Calculated properties

compound, symmetry, system, theory, result, expt.
Cd₃Zn₃SeTe₅, No. 10, pressurized to 1.5 GPa, DFT (r2SCAN), lattice constant a 7.123 Å; unit-cell parameter b 4.102 Å; c lattice constant 10.11 Å; D_calc 7.034 g/cc; ⟨dNN⟩ 2.788 Å; shortest Zn nearest-neighbour distance 2.699 Å, -
AgAlGeS4, C2, -, hybrid DFT (HSE06), lattice constant a 8.078 Å; unit-cell parameter b 9.907 Å; c lattice constant 12.66 Å; D_calc 3.482 g/cc; ⟨dNN⟩ 2.255 Å; angle β between the conventional lattice vectors a and c 108.5 deg, -
ScTiMn4, F-43m, spins up-up-down-down, DFT (PBEsol), lattice constant a 6.741 Å; D_calc 6.778 g/cc; ⟨dNN⟩ 2.516 Å, -
Ti₂Ta₂Nb₂C₃, No. 12, uniaxial [100] strain of -1.5%, DFT (r2SCAN), lattice constant a 10.77 Å; unit-cell parameter b 3.141 Å; c lattice constant 7.578 Å; D_calc 9.181 g/cc; ⟨dNN⟩ 2.142 Å; shortest C nearest-neighbour distance 2.130 Å, -
C24H20Si, P-421c, -, HSE06+D3, lattice constant a 11.47 Å; c lattice constant 6.647 Å; D_calc 1.277 g/cc; ⟨dNN⟩ 1.129 Å; shortest H nearest-neighbour distance 1.083 Å; maximum distance from H to its first-shell neighbors 1.085 Å, "a = 11.448, c = 7.064 Å (293 K, diffraction)"
Ta₃B₄, No. 71, -, DFT (r2SCAN), lattice constant a 3.136 Å; unit-cell parameter b 3.289 Å; c lattice constant 14.02 Å; D_calc 13.46 g/cc; ⟨dNN⟩ 2.065 Å; shortest B nearest-neighbour distance 1.801 Å, "a = 3.133 Å (on the paper's own axes), density = 13.5 g/cm³ (D7b, orthorhombic)"
Ta₄VPd, No. 38, uniaxial [100] strain of +1%, DFT (r2SCAN), lattice constant a 3.280 Å; unit-cell parameter b 4.638 Å; c lattice constant 13.21 Å; D_calc 14.56 g/cc; ⟨dNN⟩ 2.710 Å; shortest Ta nearest-neighbour distance 2.646 Å, -
TaNb₃Co₄P₄, No. 6, pressurized to 6 GPa, DFT (r2SCAN), lattice constant a 6.054 Å; unit-cell parameter b 3.549 Å; c lattice constant 6.856 Å; D_calc 9.235 g/cc; ⟨dNN⟩ 2.321 Å; shortest Ta nearest-neighbour distance 2.536 Å, -
carbon dioxide-III, -, -, HSE06+D3, lattice constant a 5.582 Å; unit-cell parameter b 4.973 Å; c lattice constant 6.564 Å; D_calc 1.604 g/cc; ⟨dNN⟩ 1.162 Å; shortest C nearest-neighbour distance 1.162 Å, "CO2 (solid, Pa-3): density = 1.53 g/cm³ (solid)"
cubic tin(II) telluride, -, uniaxial [111] strain of +0.5%, DFT (r2SCAN), lattice constant a 6.380 Å; D_calc 6.301 g/cc; ⟨dNN⟩ 3.190 Å; shortest Te nearest-neighbour distance 3.190 Å; maximum distance from Te to its first-shell neighbors 3.190 Å; strain averaged over the two transverse directions -0.159 %, "unstrained SnTe (Fm-3m): density = 6.48 g/cm³; unstrained SnTe (fcc, Fm-3m): a = 6.313 Å (298 K)"
strontium zinc oxide, No. 166, +1% equibiaxial strain in (101̄0), hybrid DFT (HSE06), lattice constant a 3.809 Å; c lattice constant 18.20 Å; D_calc 3.992 g/cc; ⟨dNN⟩ 1.955 Å; shortest O nearest-neighbour distance 1.759 Å; maximum distance from O to its first-shell neighbors 1.759 Å, -
AgAlSTe, No. 5, I212121 configuration, DFT (r2SCAN), lattice constant a 8.613 Å; unit-cell parameter b 11.06 Å; c lattice constant 5.894 Å; D_calc 4.777 g/cc; ⟨dNN⟩ 2.450 Å, -
CaCdOS, No. 186, -, hybrid DFT (HSE06), lattice constant a 3.851 Å; c lattice constant 12.31 Å; D_calc 4.215 g/cc; ⟨dNN⟩ 2.286 Å; shortest Ca nearest-neighbour distance 2.340 Å; maximum distance from Ca to its first-shell neighbors 2.340 Å, -
In₈AlGaAs₁₀, No. 8, uniaxial [010] strain of +2%, DFT (r2SCAN), lattice constant a 7.318 Å; unit-cell parameter b 21.71 Å; c lattice constant 7.318 Å; D_calc 5.329 g/cc; ⟨dNN⟩ 2.573 Å; shortest As nearest-neighbour distance 2.473 Å, -
Ca₂MgNi₄Al₃, No. 115, -, DFT (r2SCAN), lattice constant a 4.225 Å; c lattice constant 9.640 Å; D_calc 4.054 g/cc; ⟨dNN⟩ 2.551 Å; shortest Ni nearest-neighbour distance 2.377 Å; maximum distance from Ni to its first-shell neighbors 2.500 Å, -
Fe3GaN, Cmcm, +1.5% biaxial strain in the (001) plane, DFT (r2SCAN), lattice constant a 2.856 Å; unit-cell parameter b 10.19 Å; c lattice constant 7.618 Å; D_calc 7.529 g/cc; ⟨dNN⟩ 2.049 Å; shortest Ga nearest-neighbour distance 2.488 Å, -